With HSE06, we obtain for YOI (P4/nmm, no. 129) a calculated minimum direct band gap of 4.81 eV. Calculations on NaCdInI₄ (Pnma, no. 62) with HSE06 yield a calculated minimum direct band gap of 2.54 eV and a calculated fundamental gap including spin–orbit effects of 2.41 eV. Calculations on ZnSb₂O₄ (Pnma, no. 62) with HSE06 yield a calculated minimum direct band gap of 3.03 eV. Calculations on BaZrO₃ (I4/mcm, no. 140) with HSE06 yield a calculated minimum direct band gap of 4.70 eV and a calculated fundamental gap including spin–orbit effects of 4.67 eV. As measured, BaZrO3 (cubic perovskite, Pm-3m) has a smallest direct gap of 5.3 eV (Gamma-Gamma) and a band gap of 5.33 eV. With HSE06, we obtain for Cd2PdO4 (P4122) a calculated minimum direct band gap of 2.66 eV. With HSE06, we obtain for TlTi₂(PO₄)₃ (R3̄c, no. 167) a calculated minimum direct band gap of 4.14 eV, a density of 4.10 g/cc and an E_hull (compound itself excluded from the hull) of -20 meV/atom. With HSE06, we obtain for AgInGeS4 (Pna21) a calculated minimum direct band gap of 2.33 eV. With HSE06, we obtain for NaVO₃ (Pbcn, no. 60) a calculated minimum direct band gap of 4.88 eV. As measured, NaVO3 (C2/c) has a band gap of 3.1 eV (powder, 295 K, diffuse reflectance). Calculations on VSbO₅ (C2/c, no. 15) with r2SCAN yield a calculated minimum direct band gap of 2.37 eV. With HSE06, we obtain for SrCa₃GeSi (R3̄m, no. 166) a calculated minimum direct band gap of 0.83 eV, a calculated fundamental gap including spin–orbit effects of 0.83 eV, a density of 2.63 g/cc and an E_hull (compound itself excluded from the hull) of 30 meV/atom. Calculations on Ba₄Cu₂MgScO₅TeSeF (P4/nmm, no. 129) with HSE06+D3 yield a calculated minimum direct band gap of 2.31 eV and a density of 6.25 g/cc. Calculations on BaSrTiO₄ (P4/nmm, no. 129) with HSE06 yield a calculated minimum direct band gap of 3.58 eV and a calculated fundamental gap including spin–orbit effects of 3.47 eV. Calculations on Zn2PSe2S (C2/m) with HSE06 yield a calculated minimum direct band gap of 1.72 eV and a density of 3.86 g/cc. With HSE06, we obtain for 15R-SiC a calculated minimum direct band gap of 4.60 eV. As measured, SiC (3C, F-43m) has a smallest direct gap of 5.8 eV (X5v-X1c critical point transition, assigned with band calculation, reflectivity). Calculations on Ba₂InNbO₆ (Fm3̄m, no. 225) with HSE06 yield a calculated minimum direct band gap of 5.25 eV, a density of 6.76 g/cc and an E_hull (compound itself excluded from the hull) of -55 meV/atom. Calculations on CaCu₂SiS₄ (I4̄2m, no. 121) with r2SCAN+rVV10 yield a calculated minimum direct band gap of 2.27 eV. With r2SCAN, we obtain for PbIn₂O₄ (Fd3̄m, no. 227) a calculated minimum direct band gap of 2.64 eV. With r2SCAN, we obtain for NaLaTi₂O₆ (Cmmm, no. 65) a calculated minimum direct band gap of 2.64 eV. Calculations on LiPrO2 (P21/c) with HSE06 (remark: 4f levels left out) yield a calculated minimum direct band gap of 5.25 eV. With HSE06, we obtain for AgPt₂Se₃ (P3̄m1, no. 164) a calculated minimum direct band gap of 0.67 eV. Calculations on Sr2Fe2O5 (Ima2) with r2SCAN+U yield a calculated minimum direct band gap of 2.31 eV. In the lab, Sr2Fe2O5 (Ima2) shows a band gap of 2.0 eV (film, optical transmission edge). With HSE06, we obtain for Cd₂TaF₆ (P1̄, no. 2) a calculated minimum direct band gap of 0.77 eV. With HSE06, we obtain for Li₂BaS₂ (I4/mmm, no. 139) a calculated minimum direct band gap of 2.95 eV and a calculated fundamental gap including spin–orbit effects of 2.94 eV. Calculations on Zn₂NF (Pna2₁, no. 33) with HSE06 yield a calculated minimum direct band gap of 2.55 eV, a density of 4.98 g/cc and an E_hull (compound itself excluded from the hull) of 39 meV/atom.